DFT results

GeSn2C3 [C2/m] | SCAN | near-Fermi-level density of states (DOS, window half-width ≈ 0.4 eV) 0.283 states/eV per atom
NbTi3O8 [Pmm2], +4.5% shear strain between [010] and [100] | PBEsol (remark: doubtful) | near-Fermi-level density of states (DOS, window half-width ≈ 0.4 eV) 0.320 states/eV per atom
In2Al4N3Sb3 [P3m1], at 4 GPa | LDA | near-Fermi-level density of states (DOS, window half-width ≈ 0.4 eV) 0.264 states/eV per atom
C14 HfFe2 [P63/mmc], on the lattice of TiFe2 | PBE | near-Fermi-level density of states (DOS, window half-width ≈ 0.4 eV) 0.999 states/eV per atom | spin polarisation in the vicinity of the Fermi level -8.03 % | highest spin moment of any atom 1.497 μ_B
barium lanthanum iron oxide (Ba2LaFe3O9) [P-3m1], at 5 GPa | LDA | near-Fermi-level density of states (DOS, window half-width ≈ 0.4 eV) 0.340 states/eV per atom | spin polarisation in the vicinity of the Fermi level -48.74 % | highest spin moment of any atom 2.539 μ_B
Pt4SSe4Te3 [P3m1], -1.5% biaxial strain in the (0001) plane | PBE (remark: doubtful: the average over energy may be far from the value at the Fermi level itself, and can even change the other way) | near-Fermi-level density of states (DOS, window half-width ≈ 0.4 eV) 0.332 states/eV per atom
CoGe2 [Cmce] | PBE | near-Fermi-level density of states (DOS, window half-width ≈ 0.4 eV) 0.405 states/eV per atom
niobium silicide (Nb3Si) [I-4], -2.25% biaxial strain in the (001) plane | PBE | near-Fermi-level density of states (DOS, window half-width ≈ 0.4 eV) 0.719 states/eV per atom | strain energy E_s 11.49 meV atom⁻¹ | average of the two in-plane principal stresses (tension taken as positive) -5.771 GPa
magnesium vanadium oxide (MgV2O4) [Imma] | PBE | near-Fermi-level density of states (DOS, window half-width ≈ 0.4 eV) 0.425 states/eV per atom | spin polarisation in the vicinity of the Fermi level 92.39 % | highest spin moment of any atom 2.023 μ_B [observed: MgV2O4 (tetragonally distorted spinel, I-4m2): ordered moment 0.47 μB (for V, neutron diffraction)]
hafnium niobium vanadium sulfide (HfNbV2S8) [P2/m] | revPBE (remark: doubtful: the average over energy may be far from the value at the Fermi level itself, and can even change the other way) | near-Fermi-level density of states (DOS, window half-width ≈ 0.4 eV) 0.615 states/eV per atom
Nb8As3P5 [Cm], +2% biaxial strain in the (001) plane | r2SCAN (remark: doubtful: the average over energy may be far from the value at the Fermi level itself, and can even change the other way) | near-Fermi-level density of states (DOS, window half-width ≈ 0.4 eV) 0.256 states/eV per atom
LaYRh6Sn4 [P6/mmm] | r2SCAN (remark: doubtful) | near-Fermi-level density of states (DOS, window half-width ≈ 0.4 eV) 0.337 states/eV per atom
hafnium tungsten titanium oxide (HfWTi2O8) [Pm] | r2SCAN+rVV10 | near-Fermi-level density of states (DOS, window half-width ≈ 0.4 eV) 0.468 states/eV per atom
HfZrMo2O8 [C222] | PBE | near-Fermi-level density of states (DOS, window half-width ≈ 0.4 eV) 0.339 states/eV per atom | spin polarisation in the vicinity of the Fermi level 74.61 % | highest spin moment of any atom 1.556 μ_B
Nb5SiC6 [P31m] | LDA | near-Fermi-level density of states (DOS, window half-width ≈ 0.4 eV) 0.368 states/eV per atom
intermetallic Au2Ag3In5Sn2 [Cm] | optB88-vdW | near-Fermi-level density of states (DOS, window half-width ≈ 0.4 eV) 0.362 states/eV per atom